1. Ba2SnPbO6 in Fm-3m: r2SCAN density 7.717 g/cm³, mean distance to the nearest neighbour 2.254 Å, lattice constant a 8.432 Å, mean distance from the Ba site to its 12 nearest neighbours 2.982 Å
2. HfTiMo2C4 in C2/m, -3% [010] uniaxial strain, lateral dimensions fixed: vdW-DF2 density of states within about 0.2 eV of the Fermi level 0.285 states/eV per atom
3. Mo2S2SeTe, two-dimensional (2D) nanosheet: PET-OMat-S (machine-learned potential) energy of formation -0.7 eV/atom
4. scandium niobate (ScNbO4) in I-4m2: PBEsol theoretical smallest direct gap 2.329 eV; vs measured: ScNbO4 (monoclinic wolframite-type, P2/c): band gap = 4.8 eV (powder, UV-vis diffuse reflectance)
5. BiGaO3 in C2/m, +1.6% [001] uniaxial strain, lateral dimensions fixed: PBE mean distance to the nearest neighbour 2.057 Å, shortest distance from O to its first shell of neighbours 1.956 Å, longest distance from O to its first shell of neighbours 2.139 Å
6. ordered Cd0.5Zn0.5Te in R3m: LDA density 6.022 g/cm³, mean distance to the nearest neighbour 2.644 Å, lattice constant a 4.376 Å, lattice constant c 21.60 Å, mean distance from the Cd site to its 4 nearest neighbours 2.745 Å
7. LaScO3 in P2/m: r2SCAN theoretical smallest direct gap 3.481 eV; vs measured: LaScO3 (Pnma): band gap = 6.0 eV (onset of optical conductivity)
8. VSn2S3Se3 in P3m1: HSE06 net moment 0.1 μB/atom